First-principles data

Task: estimate the LDA result for the (0 0 1) tetragonal WSi2 surface (I4/mmm, no. 139) (11.7 Å slab) (remark: doubtful: it includes the strain energy of another functional's geometry).
Answer: specific surface energy 2.9 J/m2

Task: estimate the r2SCAN result for SiC (C2/m, no. 12).
Answer: V/N 11 Å³/atom
Experiment gives SiC (R3m) a volume of 10.34 Å³/atom (diffraction).

Q: What does LDA give for a Si-for-Al substitution (Si_Al) (6-fold site) in Al2O3 (R3m, no. 160) (1/14 substitution) (remark: doubtful: it includes the strain energy of another functional's geometry)?
A: The substitution energy is 4.5 eV.

Task: estimate the PBE+D3(BJ) result for ZrCl3 (P6_3/mcm, no. 193).
Answer: a-axis length 6.338 Å and unit cell dimension c 6.008 Å
As measured, ZrCl3 (P63/mcm) has a = 6.36 Å (β-TiCl3 type, X-ray diffraction).